Computed values

RuW (Pm-3m, No. 221) | PBEsol (remark: doubtful: the cell is unstable against strain in DFT) | elastic tensor component C11 31.57 GPa | elastic tensor component C12 455.4 GPa | elastic tensor component C44 97.98 GPa
PbRhIrSc3 (P4mm, No. 99) | vdW-DF-cx | average DOS within approximately ±0.4 eV of the Fermi level 0.573 states/eV per atom
WS2, two-dimensional structure, biaxial in-plane strain ε = +0.5% | GFN1-xTB (tight binding) | lowest optical phonon frequency at Γ (imaginary shown as negative) 306.6 cm-1
V2ZnCaO7 (C2, No. 5) | r2SCANh | computed energy gap 4.1 eV
NaTbO2 (Imma) | SevenNet-0 (machine-learned potential) | atomic volume 14 Å³/atom
ScB12 (Fm-3m), at 3 GPa | PBEsol | average DOS within approximately ±0.4 eV of the Fermi level 0.079 states/eV per atom
Ga4Cu2VZr (P4mm, No. 99) | WC (remark: doubtful: it includes the strain energy of another functional's geometry) | formation enthalpy -0.2 eV/atom
Nb3VAu2 (C2/m) | HSE06 (remark: doubtful: it includes the strain energy of another functional's geometry) | formation enthalpy -0.1 eV/atom
Zn2CoMn (I4/mmm, No. 139), pressurized to 3 GPa | r2SCAN+rVV10 | atomic volume 12 Å³/atom
In6NSb2PAs2 (Cm, No. 8), (001) biaxial strain, ε∥ = +2.4%, ε⊥ = 0 | PBEsol | average DOS within approximately ±0.4 eV of the Fermi level 0.159 states/eV per atom | total energy per atom referenced to zero strain 11.58 meV/atom | average in-plane normal stress (+ tensile, − compressive) 2.712 GPa
ordered Mg0.8Cd0.2S0.8Te0.2 (I4/m, No. 87) | PBEsol | formation enthalpy -1.1 eV/atom
L12 Ni3Pt (Pm-3m, No. 221), uniaxial strain ∥ [110]: +1.5% | r²SCAN | average DOS within approximately ±0.2 eV of the Fermi level 1.204 states/eV per atom | average Fermi velocity 2.965 10⁵ m/s | spin polarization near the Fermi level -74.13 % | max. atomic spin moment ms 0.857 μ_B | total energy per atom referenced to zero strain 1.463 meV/atom | σ_uniaxial (tensile > 0) 3.391 GPa
TcCsF6 (R-3m, No. 166), +1.5% isotropic strain within the (0001) plane | r²SCAN | atomic volume 18 Å³/atom
Cu3Na3P2S8 (P1, No. 1) | PET-OMat-S (machine-learned potential) | atomic volume 21 Å³/atom
PdK2Te2 (Cmc21, No. 36) | PBEsol | atomic volume 33 Å³/atom
W5Mo4 (C2/m, No. 12), (001) biaxial strain, ε∥ = -3%, ε⊥ = 0 | TM | average DOS within approximately ±0.2 eV of the Fermi level 0.496 states/eV per atom
Ga4BAs4Sb (R3m, No. 160) | r²SCAN | formation enthalpy -0.2 eV/atom
HgCu2GeSe3Te (Amm2, No. 38) | PET-MAD-S 1.6 (machine-learned potential) | formation enthalpy -0.2 eV/atom
Bi (Pnma, No. 62), starting from the orthorhombic Pnma phase | PET-OMAD-S (machine-learned potential) | atomic volume 33 Å³/atom; vs experimental value: Bi (R-3m): volume = 35.38 Å³/atom (diffraction)
MgCs2Si (Cmcm, No. 63) | LDA | atomic volume 38 Å³/atom
CdPb3Se4 (P4/mmm, No. 123), -2% isotropic strain within the (100) plane | PBEsol | atomic volume 26 Å³/atom
Cr3Cu2SbS8 (R-3m, No. 166) | SevenNet-0 (machine-learned potential) | G_VRH 30.91 GPa | VRH Young's modulus 81.32 GPa | elastic tensor component C11 112.7 GPa | elastic tensor component C12 48.33 GPa | elastic tensor component C13 52.06 GPa | elastic tensor component C33 132.8 GPa
Ti4SnSiC2 (P-6m2), +1% uniaxial strain along [11-20], other dimensions held | HSE06 | computed energy gap 0.0 eV
CoHfSi (R-3m, No. 166) | optB86b-vdW | average DOS within approximately ±0.2 eV of the Fermi level 0.387 states/eV per atom